DFT-r2SCAN predicts that Sc3Ru2Pt in P4/mmm, tetragonal (remark: metallic, and in good metals electrons carry most of the heat) has an electronic contribution to the thermal conductivity at 300 K (Wiedemann–Franz law) of 110 W/m-K, a bulk modulus divided by modulus of rigidity of 2.32, a longitudinal wave speed cL of 5.23 km/s, a speed of sound (transverse waves) of 2.74 km/s, a mean acoustic wave velocity of 3.06 km/s, a θ_Debye of 357 K and an amorphous limit of the lattice thermal conductivity of 0.91 W/m-K.
DFT-r2SCAN gives ScZrIn6 in P4/mmm (remark: metallic, and in good metals electrons carry most of the heat) an electronic contribution to the thermal conductivity at 300 K (Wiedemann–Franz law) of 40 W/m-K, a bulk modulus divided by modulus of rigidity of 3.33, a longitudinal wave speed cL of 3.66 km/s, a speed of sound (transverse waves) of 1.69 km/s, a mean acoustic wave velocity of 1.91 km/s, a θ_Debye of 201 K and an amorphous limit of the lattice thermal conductivity of 0.49 W/m-K.
DFT-r2SCAN predicts that Mg3Pd in P63cm, hexagonal (remark: metallic, and in good metals electrons carry most of the heat) has an electronic contribution to the thermal conductivity at 300 K (Wiedemann–Franz law) of 55 W/m-K, a bulk modulus divided by modulus of rigidity of 3.07, a longitudinal wave speed cL of 4.85 km/s, a speed of sound (transverse waves) of 2.31 km/s, a mean acoustic wave velocity of 2.60 km/s, a θ_Debye of 289 K and an amorphous limit of the lattice thermal conductivity of 0.74 W/m-K.
DFT-r2SCAN predicts that Zr4TiZn3 in P4/mmm (remark: metallic, and in good metals electrons carry most of the heat) has a κe at 300 K (Wiedemann–Franz, PBEsol) of 10 W/m-K, a bulk modulus divided by modulus of rigidity of 2.80, a longitudinal wave speed cL of 4.88 km/s, a speed of sound (transverse waves) of 2.40 km/s, a mean acoustic wave velocity of 2.69 km/s, a θ_Debye of 300 K and an amorphous limit of the lattice thermal conductivity of 0.76 W/m-K.
DFT-r2SCAN gives DyZn12 in I4/mmm, tetragonal (remark: metallic, and in good metals electrons carry most of the heat) an electronic contribution to the thermal conductivity at 300 K (Wiedemann–Franz law) of 73 W/m-K, a bulk modulus divided by modulus of rigidity of 1.56, a longitudinal wave speed cL of 4.70 km/s, a speed of sound (transverse waves) of 2.76 km/s, a mean acoustic wave velocity of 3.06 km/s, a θ_Debye of 369 K and an amorphous limit of the lattice thermal conductivity of 0.93 W/m-K.
DFT-r2SCAN predicts that Hf4RhAu in P4/mmm (remark: metallic, and in good metals electrons carry most of the heat) has an electronic contribution to the thermal conductivity at 300 K (Wiedemann–Franz law) of 30 W/m-K, a bulk modulus divided by modulus of rigidity of 2.36, a longitudinal wave speed cL of 4.03 km/s, a speed of sound (transverse waves) of 2.10 km/s, a mean acoustic wave velocity of 2.35 km/s, a θ_Debye of 260 K and an amorphous limit of the lattice thermal conductivity of 0.63 W/m-K.
DFT-r2SCAN gives YRu2Al2B in P4/mmm, tetragonal (remark: metallic, and in good metals electrons carry most of the heat) an electronic contribution to the thermal conductivity at 300 K (Wiedemann–Franz law) of 28 W/m-K, a bulk modulus divided by modulus of rigidity of 1.54, a longitudinal wave speed cL of 6.81 km/s, a speed of sound (transverse waves) of 4.01 km/s, a mean acoustic wave velocity of 4.45 km/s, a θ_Debye of 528 K and an amorphous limit of the lattice thermal conductivity of 1.3 W/m-K.
DFT-r2SCAN gives HfZr2C3 in P-3m1, trigonal (remark: metallic, and in good metals electrons carry most of the heat) an electronic contribution to the thermal conductivity at 300 K (Wiedemann–Franz law) of 45 W/m-K, a bulk modulus divided by modulus of rigidity of 1.32, a longitudinal wave speed cL of 7.45 km/s, a speed of sound (transverse waves) of 4.58 km/s, a mean acoustic wave velocity of 5.05 km/s, a θ_Debye of 642 K and an amorphous limit of the lattice thermal conductivity of 1.7 W/m-K.
r²SCAN+rVV10 gives Pd5AlI2 in I4/mmm (remark: metallic, and in good metals electrons carry most of the heat) a κe at 300 K (Wiedemann–Franz, PBEsol) of 13 W/m-K, a bulk modulus divided by modulus of rigidity of 1.53, a longitudinal wave speed cL of 3.01 km/s, a speed of sound (transverse waves) of 1.78 km/s, a mean acoustic wave velocity of 1.97 km/s, a θ_Debye of 215 K and an amorphous limit of the lattice thermal conductivity of 0.49 W/m-K.
DFT-r2SCAN gives SrPt2Si in P6222 (remark: metallic, and in good metals electrons carry most of the heat) an electronic contribution to the thermal conductivity at 300 K (Wiedemann–Franz law) of 12 W/m-K, a bulk modulus divided by modulus of rigidity of 3.07, a longitudinal wave speed cL of 4.07 km/s, a speed of sound (transverse waves) of 1.94 km/s, a mean acoustic wave velocity of 2.18 km/s, a θ_Debye of 238 K and an amorphous limit of the lattice thermal conductivity of 0.60 W/m-K.
DFT-r2SCAN predicts that V2WSi2 in P4/mbm, tetragonal (remark: metallic, and in good metals electrons carry most of the heat) has an electronic contribution to the thermal conductivity at 300 K (Wiedemann–Franz law) of 12 W/m-K, a bulk modulus divided by modulus of rigidity of 1.77, a longitudinal wave speed cL of 6.79 km/s, a speed of sound (transverse waves) of 3.85 km/s, a mean acoustic wave velocity of 4.28 km/s, a θ_Debye of 538 K and an amorphous limit of the lattice thermal conductivity of 1.4 W/m-K.
DFT-r2SCAN predicts that CaLaPdZn in Amm2, orthorhombic (remark: metallic, and in good metals electrons carry most of the heat) has an electronic contribution to the thermal conductivity at 300 K (Wiedemann–Franz law) of 11 W/m-K, a bulk modulus divided by modulus of rigidity of 3.53, a longitudinal wave speed cL of 3.43 km/s, a speed of sound (transverse waves) of 1.56 km/s, a mean acoustic wave velocity of 1.76 km/s, a θ_Debye of 177 K and an amorphous limit of the lattice thermal conductivity of 0.42 W/m-K.
DFT-r2SCAN predicts that Hf2TiN2 in C2/m, monoclinic (remark: metallic, and in good metals electrons carry most of the heat) has an electronic contribution to the thermal conductivity at 300 K (Wiedemann–Franz law) of 20 W/m-K, a bulk modulus divided by modulus of rigidity of 1.65, a longitudinal wave speed cL of 5.98 km/s, a speed of sound (transverse waves) of 3.46 km/s, a mean acoustic wave velocity of 3.85 km/s, a θ_Debye of 487 K and an amorphous limit of the lattice thermal conductivity of 1.3 W/m-K.
DFT-r2SCAN gives Ti2CO in R3m, rhombohedral (remark: metallic, and in good metals electrons carry most of the heat) a κe at 300 K (Wiedemann–Franz, PBEsol) of 24 W/m-K, a bulk modulus divided by modulus of rigidity of 1.60, a longitudinal wave speed cL of 9.23 km/s, a speed of sound (transverse waves) of 5.39 km/s, a mean acoustic wave velocity of 5.97 km/s, a θ_Debye of 825 K and an amorphous limit of the lattice thermal conductivity of 2.4 W/m-K.
DFT-r2SCAN gives Sc4MgAg3 in Pmmm, orthorhombic (remark: metallic, and in good metals electrons carry most of the heat) an electronic contribution to the thermal conductivity at 300 K (Wiedemann–Franz law) of 19 W/m-K, a bulk modulus divided by modulus of rigidity of 2.28, a longitudinal wave speed cL of 4.78 km/s, a speed of sound (transverse waves) of 2.51 km/s, a mean acoustic wave velocity of 2.81 km/s, a θ_Debye of 305 K and an amorphous limit of the lattice thermal conductivity of 0.73 W/m-K.
DFT-r2SCAN predicts that TaCo4Al5 in P4/mmm, tetragonal (remark: metallic, and in good metals electrons carry most of the heat) has an electronic contribution to the thermal conductivity at 300 K (Wiedemann–Franz law) of 66 W/m-K, a bulk modulus divided by modulus of rigidity of 1.51, a longitudinal wave speed cL of 6.72 km/s, a speed of sound (transverse waves) of 3.98 km/s, a mean acoustic wave velocity of 4.41 km/s, a θ_Debye of 568 K and an amorphous limit of the lattice thermal conductivity of 1.5 W/m-K.
DFT-r2SCAN gives Mg5ZnIn in P4/mmm (remark: metallic, and in good metals electrons carry most of the heat) an electronic contribution to the thermal conductivity at 300 K (Wiedemann–Franz law) of 110 W/m-K, a bulk modulus divided by modulus of rigidity of 1.88, a longitudinal wave speed cL of 4.78 km/s, a speed of sound (transverse waves) of 2.67 km/s, a mean acoustic wave velocity of 2.97 km/s, a θ_Debye of 315 K and an amorphous limit of the lattice thermal conductivity of 0.71 W/m-K.
r²SCAN+rVV10 gives SrCu in P63/mmc, hexagonal (remark: metallic, and in good metals electrons carry most of the heat) a κe at 300 K (Wiedemann–Franz, PBEsol) of 58 W/m-K, a bulk modulus divided by modulus of rigidity of 2.35, a longitudinal wave speed cL of 3.17 km/s, a speed of sound (transverse waves) of 1.65 km/s, a mean acoustic wave velocity of 1.85 km/s, a θ_Debye of 176 K and an amorphous limit of the lattice thermal conductivity of 0.37 W/m-K.
DFT-r2SCAN predicts that YGe2 in Cmmm (remark: metallic, and in good metals electrons carry most of the heat) has an electronic contribution to the thermal conductivity at 300 K (Wiedemann–Franz law) of 13 W/m-K, a bulk modulus divided by modulus of rigidity of 2.40, a longitudinal wave speed cL of 4.41 km/s, a speed of sound (transverse waves) of 2.28 km/s, a mean acoustic wave velocity of 2.56 km/s, a θ_Debye of 274 K and an amorphous limit of the lattice thermal conductivity of 0.65 W/m-K.
DFT-r2SCAN predicts that ScTa2Ru3 in P4/mmm, tetragonal (remark: metallic, and in good metals electrons carry most of the heat) has an electronic contribution to the thermal conductivity at 300 K (Wiedemann–Franz law) of 13 W/m-K, a bulk modulus divided by modulus of rigidity of 2.35, a longitudinal wave speed cL of 5.27 km/s, a speed of sound (transverse waves) of 2.75 km/s, a mean acoustic wave velocity of 3.07 km/s, a θ_Debye of 364 K and an amorphous limit of the lattice thermal conductivity of 0.95 W/m-K.
DFT-r2SCAN predicts that ScNiCuZn in F-43m, cubic (remark: metallic, and in good metals electrons carry most of the heat) has an electronic contribution to the thermal conductivity at 300 K (Wiedemann–Franz law) of 34 W/m-K, a bulk modulus divided by modulus of rigidity of 2.89, a longitudinal wave speed cL of 5.11 km/s, a speed of sound (transverse waves) of 2.49 km/s, a mean acoustic wave velocity of 2.80 km/s, a θ_Debye of 346 K and an amorphous limit of the lattice thermal conductivity of 0.97 W/m-K.
DFT-r2SCAN gives HfTiNbSn in P4mm, tetragonal (remark: metallic, and in good metals electrons carry most of the heat) an electronic contribution to the thermal conductivity at 300 K (Wiedemann–Franz law) of 21 W/m-K, a bulk modulus divided by modulus of rigidity of 2.33, a longitudinal wave speed cL of 4.62 km/s, a speed of sound (transverse waves) of 2.41 km/s, a mean acoustic wave velocity of 2.70 km/s, a θ_Debye of 299 K and an amorphous limit of the lattice thermal conductivity of 0.73 W/m-K.
DFT-r2SCAN predicts that C15 CaPt2 (remark: metallic, and in good metals electrons carry most of the heat) has an electronic contribution to the thermal conductivity at 300 K (Wiedemann–Franz law) of 30 W/m-K, a bulk modulus divided by modulus of rigidity of 2.31, a longitudinal wave speed cL of 4.28 km/s, a speed of sound (transverse waves) of 2.25 km/s, a mean acoustic wave velocity of 2.51 km/s, a θ_Debye of 282 K and an amorphous limit of the lattice thermal conductivity of 0.69 W/m-K.
DFT-r2SCAN predicts that NiSbTe in Pmn21 (remark: metallic, and in good metals electrons carry most of the heat) has an electronic contribution to the thermal conductivity at 300 K (Wiedemann–Franz law) of 38 W/m-K, a bulk modulus divided by modulus of rigidity of 2.08, a longitudinal wave speed cL of 4.29 km/s, a speed of sound (transverse waves) of 2.32 km/s, a mean acoustic wave velocity of 2.59 km/s, a θ_Debye of 275 K and an amorphous limit of the lattice thermal conductivity of 0.63 W/m-K.
DFT-r2SCAN predicts that TiV3In2C2 in P3m1, trigonal (remark: metallic, and in good metals electrons carry most of the heat) has an electronic contribution to the thermal conductivity at 300 K (Wiedemann–Franz law) of 16 W/m-K, a bulk modulus divided by modulus of rigidity of 1.33, a longitudinal wave speed cL of 6.39 km/s, a speed of sound (transverse waves) of 3.91 km/s, a mean acoustic wave velocity of 4.32 km/s, a θ_Debye of 538 K and an amorphous limit of the lattice thermal conductivity of 1.4 W/m-K.
DFT-r2SCAN predicts that CuGaSn in F-43m, cubic (remark: metallic, and in good metals electrons carry most of the heat) has an electronic contribution to the thermal conductivity at 300 K (Wiedemann–Franz law) of 80 W/m-K, a bulk modulus divided by modulus of rigidity of 3.20, a longitudinal wave speed cL of 3.93 km/s, a speed of sound (transverse waves) of 1.85 km/s, a mean acoustic wave velocity of 2.08 km/s, a θ_Debye of 232 K and an amorphous limit of the lattice thermal conductivity of 0.60 W/m-K.
DFT-r2SCAN gives CoNiSn4 in P4/mmm, tetragonal (remark: metallic, and in good metals electrons carry most of the heat) an electronic contribution to the thermal conductivity at 300 K (Wiedemann–Franz law) of 77 W/m-K, a bulk modulus divided by modulus of rigidity of 2.15, a longitudinal wave speed cL of 4.43 km/s, a speed of sound (transverse waves) of 2.37 km/s, a mean acoustic wave velocity of 2.65 km/s, a θ_Debye of 293 K and an amorphous limit of the lattice thermal conductivity of 0.70 W/m-K.
DFT-r2SCAN predicts that C40 NbSi2 in P6222 (remark: metallic, and in good metals electrons carry most of the heat) has an electronic contribution to the thermal conductivity at 300 K (Wiedemann–Franz law) of 24 W/m-K, a bulk modulus divided by modulus of rigidity of 1.21, a longitudinal wave speed cL of 8.25 km/s, a speed of sound (transverse waves) of 5.17 km/s, a mean acoustic wave velocity of 5.69 km/s, a θ_Debye of 694 K and an amorphous limit of the lattice thermal conductivity of 1.7 W/m-K. Measurements on NbSi2 (P6222) find a Debye temperature of 688 K (single crystal, from elastic constants by resonant ultrasound spectroscopy).
DFT-r2SCAN gives Sc3Sb2S in P-3m1, trigonal (remark: metallic, and in good metals electrons carry most of the heat) an electronic contribution to the thermal conductivity at 300 K (Wiedemann–Franz law) of 18 W/m-K, a bulk modulus divided by modulus of rigidity of 1.62, a longitudinal wave speed cL of 5.33 km/s, a speed of sound (transverse waves) of 3.10 km/s, a mean acoustic wave velocity of 3.44 km/s, a θ_Debye of 362 K and an amorphous limit of the lattice thermal conductivity of 0.80 W/m-K.
DFT-r2SCAN predicts that Rh2ZnAl in Fm-3m, cubic (remark: metallic, and in good metals electrons carry most of the heat) has an electronic contribution to the thermal conductivity at 300 K (Wiedemann–Franz law) of 230 W/m-K, a bulk modulus divided by modulus of rigidity of 1.96, a longitudinal wave speed cL of 6.11 km/s, a speed of sound (transverse waves) of 3.36 km/s, a mean acoustic wave velocity of 3.75 km/s, a θ_Debye of 472 K and an amorphous limit of the lattice thermal conductivity of 1.3 W/m-K.
DFT-r2SCAN gives MoRu4Al3 in P4/mmm (remark: metallic, and in good metals electrons carry most of the heat) an electronic contribution to the thermal conductivity at 300 K (Wiedemann–Franz law) of 67 W/m-K, a bulk modulus divided by modulus of rigidity of 1.96, a longitudinal wave speed cL of 6.82 km/s, a speed of sound (transverse waves) of 3.76 km/s, a mean acoustic wave velocity of 4.19 km/s, a θ_Debye of 522 K and an amorphous limit of the lattice thermal conductivity of 1.4 W/m-K.
DFT-r2SCAN gives Ba2Zn3Al in Cm (remark: metallic, and in good metals electrons carry most of the heat) a κe at 300 K (Wiedemann–Franz, PBEsol) of 8.2 W/m-K, a bulk modulus divided by modulus of rigidity of 3.24, a longitudinal wave speed cL of 2.92 km/s, a speed of sound (transverse waves) of 1.36 km/s, a mean acoustic wave velocity of 1.54 km/s, a θ_Debye of 152 K and an amorphous limit of the lattice thermal conductivity of 0.34 W/m-K.